Calculated properties

crystal  space group  functional  volume [Å³ per atom]  experiment
monoclinic C18H20N2  P21/c  r2SCAN+rVV10  8.6  -
SrAu10Zn2  Fmmm  r2SCAN meta-GGA  18.8  -
monoclinic Pt3AuB  C2/m  r2SCAN meta-GGA  14.6  -
Pt2Ag3Au3  Immm  r2SCAN meta-GGA  16.7  -
trigonal Sc2Pd3Zn  P-3m1  r2SCAN meta-GGA  16.5  -
tetragonal RbAc5Se8  I-4  r2SCAN+rVV10  29.9  -
tetragonal RbLiOsO4  I-4  r2SCAN meta-GGA  19.1  -
cubic NbCo4Ga  F-43m  r2SCAN meta-GGA  12.5  -
monoclinic Cu2Ta4O11  C2/c  r2SCAN meta-GGA  12.3  -
monoclinic K3TlIn2Br6  C2/m  r2SCAN+rVV10  35.4  -
BaB2S4  R-3  r2SCAN+rVV10  24.0  BaB2S4 (Cc): volume = 20.99 Å³/atom (diffraction)
Fe3GaC  R-3m  r2SCAN meta-GGA  11.3  -